We ran DFT (PBE) on the (100) surface of monoclinic AlNbO₄ (5.8 Å thin film) and found that its ionization energy is 7.71 eV.
We ran DFT (PBE) on the (112̄0) surface of InAlP₂ (No. 160) (6.0 Å thin film) and found that its ionization energy is 5.34 eV.
When the (112̄0) surface of CuInO₂ (No. 160) (7.0 Å thin film) is calculated with DFT (PBE), the ionization energy is 4.62 eV.
We ran DFT-LDA on the (001) surface of cristobalite SiO₂ (No. 92) (8.6 Å thin film) and found that its ionization energy is 8.20 eV. Experiment gives SiO2 (amorphous) an ionisation energy of 9.4 eV.
We ran DFT (PBEsol) on the (112̄0) surface of ScInGaN₃ (No. 156) (6.3 Å thin film) and found that its ionization energy is 4.57 eV.
When an isolated sheet of Hf₄ZrSe₁₀ (No. 12) (2-layer stack) is calculated with vdW-DF-C09, the ionization energy is 5.68 eV.
When the (010) surface of GaAlP₂ (No. 26) (13.4 Å thin film) is calculated with HSE06@PBE, the ionization energy is 5.93 eV.
When the (010) surface of ZnGeN2 (P21/c) (6.4 Å film) is calculated with DFT-LDA, the ionization energy is 6.12 eV.
When the (100) surface of Si₃GeSn₂ (No. 44) (hydrogen-terminated film, 8.2 Å thick) is calculated with HSE06@PBE, the ionization energy is 4.83 eV.
We ran DFT-LDA on the (101) surface of alpha-cristobalite-like CO2 (P41212) (9.9 Å film) and found that its ionization energy is 9.70 eV.
We ran vdW-DF-cx on a sheet of AlGaN2 and found that its ionization energy is 5.45 eV.
We ran PBE+D3(BJ) on the (101̄0) surface of wurtzite AlAs (13.8 Å thin film) and found that its ionization energy is 5.23 eV. When AlAs (F-43m) is measured, the ionisation energy is 6 eV.
We ran DFT (PBEsol) on the (112̄0) surface of HgAs₂O₆ (No. 162) (5.0 Å thin film) and found that its ionization energy is 7.14 eV.
When a sheet of SnSb2Te4 is calculated with vdW-DF, the ionization energy is 4.99 eV.
We ran DFT (PBE) on the (100) surface of HfZrO4 (I-4m2) (8.0 Å film) and found that its ionization energy is 6.71 eV.
When a (110)-oriented film of InSb (ca. 9 Å thick) is calculated with DFT (PBEsol), the ionization energy is 4.57 eV.
We ran DFT (PBE) on the (001) surface of B1 LaAs (6.2 Å thin film) and found that its ionization energy is 3.64 eV.
We ran HSE06@PBE on the (100) surface of BeCdSn₂P₄ (No. 82) (5.7 Å thin film) and found that its ionization energy is 4.93 eV.
We ran PW91 on an isolated sheet of GeS (remark: doubtful: it relaxed to a cell whose proportions differ from the given one's by over 8%) and found that its ionization energy is 5.16 eV.
When the (110) surface of thortveitite-type Lu₂Si₂O₇ (10.6 Å thin film) is calculated with DFT (PBE), the ionization energy is 6.63 eV.
When the (001) surface of Ca₂VN₃ (No. 15) (11.5 Å thin film) is calculated with r2SCAN meta-GGA, the ionization energy is 4.57 eV.
We ran optB88-vdW on an isolated sheet of In₂SeS (No. 156) (3-layer stack) (remark: doubtful) and found that its ionization energy is 5.84 eV.
We ran r2SCAN meta-GGA on the (110) surface of zinc-blende GaP (F-43m) (9.7 Å film) and found that its ionization energy is 5.61 eV. Experimentally, it has an ionisation energy of 6.01 eV ((110) face).
We ran r²SCAN+D3(BJ) on the (112̄0) surface of MgGeN₂ (No. 160) (6.4 Å thin film) and found that its ionization energy is 5.23 eV.